Calculated properties

When Cu2InBS4 in I-4 is calculated with PBEsol, with HSE06's band energies, the relative contribution of acoustic phonons to the resistivity for conduction electrons, to the nearest 5 per cent is 5 %, the momentum relaxation time τm of electrons is 67 fs, the mobility of electrons along the most favourable axis, calculated with full matrix elements is 460 cm²/Vs, the magnitude of the thermoelectric power α for electron doping of 10¹⁸ cm⁻³ within that model is 290 uV/K, the n-type density-of-states effective mass from HSE06 bands is 0.25 m0 and the electron mobility perpendicular to the c axis in a tetragonal, trigonal or hexagonal crystal is 460 cm²/Vs.
When Zr₃Ni₃Sb₄ in I4̄3d, no. 220 is calculated with Boltzmann equation in the hybrid HSE06, the max/min LTC anisotropy at room temperature (DFT-HSE06 + BTE) is 1.00, the phonon thermal conductivity κph in the direction where it is lowest, from the Boltzmann equation with HSE06 at room temperature is 4.52 W m-1 K-1, the mean fractional phonon linewidth ⟨Γ/ω⟩ at room temperature from HSE06 is 0.6 % and the average κL at room temperature (HSE06, BTE) is 4.52 W m-1 K-1. In experiments on Zr3Ni3Sb4 (I-43d), the thermal conductivity is 4.588 W/(m K) (300 K).
We ran DFT (r2SCAN) on the (3 1 0) surface of sulvanite-type copper tantalum sulfide (remark: may be polar) and found that its γ_surf is 0.69 J/m^2.
We ran DFT (r2SCAN) on LiV2N3 in C2/m and found that its calculated electronic band gap is 0.00 eV.